formula & symmetry & case & method & remark & result & measured \\
\hline
W2Nb & Cmmm & - & r2SCAN & - & average volume per atom 16.5 Å³/atom & - \\
Ru4Zn2GaGe & P4/mmm & - & PBEsol & - & softest optical mode frequency at q = 0 (negative if unstable) 59.68 cm-1; ρab (phonon-limited, 300 K) 14.16 micro-ohm cm; phonon contribution to the c-axis resistivity at 300 K 14.71 micro-ohm cm; λ 0.508; electron mean free path at 300 K 4.138 nm & - \\
Th2N2BrCl & P4mm & - & PBEsol & - & ω_max(Γ) of the simulation cell 661.4 cm-1; excess enthalpy over a mechanical mixture of P4/nmm ThNCl and P4/nmm ThNBr 5.162 meV/atom & - \\
HfSn4S6Se4 & P3m1, trigonal & +1.5% biaxial strain in the (0001) plane & SOGGA & - & computed minimum vertical band gap 0.796 eV & - \\
Mg3Pb4S7 & R-3m, rhombohedral & +2.25% uniaxial strain along [0001] & PET-MAD-S 1.6 (machine-learned potential) & - & softest optical mode frequency at q = 0 (negative if unstable) 29.33 cm-1 & - \\
cubic BP & - & - & AM05 & - & average volume per atom 11.6 Å³/atom & volume = 11.68 Å³/atom (diffraction) \\
Ca2ZnNi2 & Immm & - & PET-OMat-S (machine-learned potential) & - & average volume per atom 19.2 Å³/atom & - \\
TiSnPtS6 & R3, rhombohedral & - & HSE06+D3(BJ) & - & average volume per atom 19.5 Å³/atom & - \\
ScAuO2 & R-3m, rhombohedral & - & BEEF-vdW & - & hole conductivity effective mass (directional harmonic mean) 0.477 mₑ; modulus of rigidity (Hill average) 42.68 GPa; VRH Young's modulus 115.3 GPa; elastic stiffness coefficient c11 191.5 GPa; elastic stiffness coefficient c12 63.89 GPa & - \\
In6NP5 & Pmm2, orthorhombic & - & PBEsol & - & softest optical mode frequency at q = 0 (negative if unstable) 47.09 cm-1 & - \\
ordered TiIn0.5Ga0.5 & P4/mmm, tetragonal & - & LAK & - & average DOS within approximately ±0.2 eV of the Fermi level 0.649 states/eV per atom; average band velocity magnitude at EF 3.695 10⁵ m/s & - \\
LiRu2Si & Fm-3m & on the lattice of LiCo2Si & WC & - & average DOS within approximately ±0.2 eV of the Fermi level 0.728 states/eV per atom; average band velocity magnitude at EF 6.574 10⁵ m/s & - \\
W2Cu & Fmmm, orthorhombic & - & PBEsol & - & bulk elastic modulus 262 GPa & - \\
Sn2CSi & P-6m2, hexagonal & - & r²SCAN+SOC & - & average volume per atom 21.5 Å³/atom & - \\
HgS & C2, monoclinic & - & MACE-MPA-0+D3(BJ) (machine-learned potential) & - & ω_max(Γ) of the simulation cell 330.9 cm-1 & - \\
AgIn5 & P-62m, hexagonal & - & r2SCAN & - & formation energy 0.06 eV/atom & - \\
RbInSe & Cmcm, orthorhombic & -1% uniaxial strain along [010] & PBEsol & - & average volume per atom 32.7 Å³/atom & - \\
BaCu2InSn & I-4m2, tetragonal & - & PET-MAD-S 1.6 (machine-learned potential) & - & average volume per atom 23.5 Å³/atom & - \\
ZrGeO4 & I41/a & -1.5% biaxial strain in the (001) plane & HSE06+BSE & - & exciton binding energy (lowest direct state) 0.578 eV; E_opt (first bright exciton) 5.625 eV; BSE refractive index at 589 nm 2.177 & - \\
skippenite (Bi2Se2Te) & R-3m & - & LDA & - & average volume per atom 29.0 Å³/atom & volume = 29.43 Å³/atom (diffraction) \\
Cs4BeAs2 & R-3m, rhombohedral & - & HSE06 & - & computed minimum vertical band gap 1.781 eV & - \\
InGaAl2Sb4 & P-4m2 & - & HSE06 & - & computed minimum vertical band gap 1.198 eV & - \\
Ga3AlSbAs3 & P3m1 & - & PBEsol & - & softest optical mode frequency at q = 0 (negative if unstable) 40.50 cm-1 & - \\
GaAs & P4_2/mnm, tetragonal & +3.6% biaxial strain in the (001) plane & r2SCAN & without LO-TO splitting & highest optical phonon frequency at Γ 267 cm-1 & unstrained GaAs (F-43m): highest zone-centre phonon = 267.5 cm⁻¹ (zone-centre TO phonon) \\